Simulation summary

| compound | symmetry | case | method | remark | result | measured |
|---|---|---|---|---|---|---|
| Sn2PbZrO6 | Fm-3m | - | MACE-MPA-0 (machine-learned potential) | - | cell volume per atom 15.0 A^3/atom | - |
| NbWCSi | R3m | - | MACE-MPA-0 (machine-learned potential) | - | cell volume per atom 13.4 A^3/atom | - |
| yttrium copper selenide (YCuSe2) | P21/c | under biaxial strain of +3% in the (100) plane | PBEsol | - | cell volume per atom 20.8 A^3/atom | - |
| NbSi3C2Ge2 | Amm2 | - | r2SCAN | - | formation energy 0.28 eV atom⁻¹ | - |
| NbWAs2P2 | Cm | - | r2SCAN | - | DOS near EF (about ±0.2 eV) 0.439 states/eV per atom | - |
| ordered Ta0.5Nb0.5O2 | P21/c | under biaxial strain of -0.5% in the (010) plane | r2SCAN | - | unit-cell parameter a 5.701 Å; lattice constant b 4.983 Å; cell parameter along the c axis 5.699 Å; ρ_calc 7.970 g/cc; avg. NN distance rNN 2.001 Å; shortest O–X distance (X in the first shell) 1.999 Å | - |
| Cd5S2Se2Te | I-4m2 | -3% uniaxial strain along [001] | PBEsol | - | electron band mass 0.06 m_0 | - |
| CoRu3 | R-3m | on the lattice of CoCu3 | TPSS | - | DOS near EF (about ±0.2 eV) 1.175 states/eV per atom; average band velocity magnitude at EF 4.749 10⁵ m/s | - |
| Hf-Ta-Ni compound HfTaNi6 | P-6m2 | under biaxial strain of -1% in the (11-20) plane | PW91 | - | calculated VBM–CBM gap 0.00 eV | - |
| ordered Ge0.25Si0.75 | C2/m | - | LDA | - | cell volume per atom 20.1 A^3/atom | - |
| Ti-W-Pt-Al compound TiWPtAl | P4mm | - | TPSS | - | formation energy -0.44 eV atom⁻¹ | - |
| cadmium lead oxide (CdPb3O4) | - | sheet, +1.6% in-plane biaxial strain | rev-vdW-DF2 | - | energy difference ΔE with respect to the unstrained lattice 2.758 meV per atom; average in-plane stress (tensile positive) 1.500 N/m | - |
| beryllium mercury fluoride (BeHgF3) | Pm-3m | - | MACE-MPA-0 (machine-learned potential) | - | cell volume per atom 11.7 A^3/atom | - |
| AsFeO3 | R3m | - | PBE | - | net spin moment 0.00 μ_B/atom | - |
| Sb2Se2Te | R3m | under biaxial strain of +2% in the (0001) plane | PBE+D3(BJ) | - | energy difference ΔE with respect to the unstrained lattice 5.583 meV per atom; mean biaxial stress (tension positive) 1.588 GPa | - |
| BAlPSb | P3m1 | - | MACE-MPA-0 (machine-learned potential) | - | bulk modulus B0 86 GPa | - |
| SnSi5C6 | P3m1 | - | GLLB-SC | - | calculated minimum direct energy gap 3.230 eV | - |
| ordered Zr0.25Hf0.75Si | Cmc21 | Cmc21 site ordering, fraction of unlike pairs = 40% | PBEsol | - | calculated VBM–CBM gap 0.00 eV | - |
| yttrium ruthenium tin silicide (YRu3SnSi) | P-6m2 | under biaxial strain of +1.2% in the (0001) plane | PBE | - | net spin moment 0.09 μ_B/atom | - |
| YLuSi2O7 | C2 | -1.6% biaxial strain in the (001) plane | HSE06@PBE | - | calculated VBM–CBM gap 6.67 eV | - |
| ordered Sn0.5Si0.5C | P63mc | - | r2SCAN | without LO-TO splitting | highest-frequency Γ mode without LO–TO splitting 895 1/cm | - |
| Ba8P4OH2 | I4/mmm | keeping the Ba8As4OH2 lattice | PBEsol | - | avg. NN distance rNN 2.806 Å; mean distance between the P site and its first-shell neighbors 3.579 Å | - |
| tantalum oxide (Ta2O5) | Pmmn | uniaxial strain ε = -0.75% along [010] | PET-OMAD-S (machine-learned potential) | doubtful | cell volume per atom 13.7 A^3/atom | unstrained Ta2O5 (Pmmm): volume = 12.73 Å³/atom (diffraction) |
| Zn4Se2TeS | Amm2 | - | r2SCAN | - | ρ_calc 5.150 g/cc; avg. NN distance rNN 2.419 Å | - |